SevenNet-l3i5 (machine-learned potential) gives Ca2F2OSe2Zn2 (I4/mmm) a GH of 24.19 GPa, an isotropic Young's modulus in the Voigt–Reuss–Hill (VRH) scheme of 64.80 GPa, a stiffness matrix element C11 of 122.0 GPa, a stiffness matrix element C12 of 77.43 GPa, a stiffness matrix element C13 of 41.70 GPa and a stiffness matrix element C33 of 75.77 GPa.
r²SCAN predicts that ordered Al0.5Sc0.5N (C2/m) has an a-axis length of 15.76 Å, a unit-cell parameter b of 3.033 Å, a cell parameter along the c axis of 5.286 Å, a density of 4.173 g/cm³, a mean nearest-neighbour distance of 2.106 Å and a β (conventional cell) of 109.2 degrees.
SOGGA predicts that ordered TaTiGe0.5Si0.5 (P4mm) has a formation energy from the elements of -0.60 eV/atom.
CAM-B3LYP predicts that B4Ga2N3P3 (C222) has a calculated direct band gap of 4.066 eV.
LDA predicts that Mo3NbW2 (Amm2) has a mean atomic volume of 15.5 Å3/atom.
LDA gives B1 CaO (uniaxial strain ε = +0.8% along [110]) a calculated direct band gap of 3.787 eV. In the lab, unstrained CaO (NaCl structure, Fm-3m) shows a smallest direct gap of 6.88 eV (2 K, at X).
PBEsol predicts that Te (P3_121) (uniaxial strain ε = +1% along [0001]) (remark: doubtful: it relaxed to a cell whose proportions differ from the given one's by over 8%) has a mean atomic volume of 32.1 Å3/atom. When unstrained Te (P3121) is measured, the volume is 34.00 Å³/atom (diffraction).
HSE06 gives ordered Zn0.5Hg0.5Te (P3m1) a calculated direct band gap of 0.691 eV.
HSE06 gives ZrTiNi2Ge4 (P4mm) a formation energy from the elements of -0.53 eV/atom.
PBEsol predicts that BaMgZn (P4/nmm) (fixed BaMgAu cell) has an intraband plasma frequency ωp (isotropic average) of 3.829 eV, an ab-plane unscreened plasma frequency of 4.454 eV, a ħω_p,c of 2.072 eV, a product of resistivity and electron mean free path, averaged over directions of 17.39 10⁻¹⁶ Ω m², a ρλ figure of merit for basal-plane transport of 13.00 10⁻¹⁶ Ω m² and a product of resistivity and electron mean free path along the c direction of 53.53 10⁻¹⁶ Ω m².
M06-SX gives beta-O3Te (uniaxial strain ε = +1% along [0001]) a calculated energy gap of 3.32 eV. Measurements on unstrained O3Te (VF3-type rhombohedral (phase I, beta-O3Te), R-3c) find a band gap of 3.25 eV (powder).
PET-MAD-S 1.6 (machine-learned potential) gives ordered Cd0.5Zn0.5SiAs2 (I-4) a lowest zone-center optical phonon frequency (negative if imaginary) of 64.59 cm-1.
r²SCAN predicts that GeS2Sr (R-3m) has a mean atomic volume of 23.9 Å3/atom.
WC predicts that ordered Si0.5Ge0.5 (P-3m1) (+1.5% (0001) biaxial strain) has an energy relative to the unstrained structure of 5.570 meV atom⁻¹ and a half-trace of the in-plane stress tensor (compression negative) of 2.779 GPa.
DD-r2SCANH gives RbScTe2 (R-3m) a calculated energy gap of 1.98 eV.
PBEsol gives Hf2NSc (P6_3/mmc) (remark: without LO-TO splitting) a highest-frequency Γ mode without LO–TO splitting of 496 cm-1.
PBEsol predicts that InPS4Zn (Imma) has a K0 of 78 GPa.
MS-PBEl predicts that AgMgSn2Sr (F222) has a near-Fermi-level density of states (DOS, window half-width ≈ 0.4 eV) of 0.238 states/eV per atom.
PET-OMat-S (machine-learned potential) predicts that CoEuMnP2 (I-4m2) has a lowest zone-center optical phonon frequency (negative if imaginary) of 112.0 cm-1.
HSE06 predicts that Ag2CdZr (I-4m2) has a near-Fermi-level density of states (DOS, window half-width ≈ 0.2 eV) of 0.324 states/eV per atom and an average electron speed at the Fermi level of 5.973 10⁵ m/s.
r2SCAN+SOC predicts that Cd2O4Sn (Pbam) (+2.4% (100) biaxial strain) has a calculated energy gap of 1.04 eV.
r2SCAN+D3(BJ) gives ordered MoSe0.5Te1.5 (Pm) (uniaxial strain ε = -1.5% along [100]) a lowest zone-center optical phonon frequency (negative if imaginary) of 99.85 cm-1.
vdW-DF3-opt2 predicts that Cd2Al2Se3Te2 (P-3m1) has a lowest zone-center optical phonon frequency (negative if imaginary) of 28.47 cm-1.
PBEsol predicts that CCoLu (P4_2/mmc) has a mean atomic volume of 13.7 Å3/atom.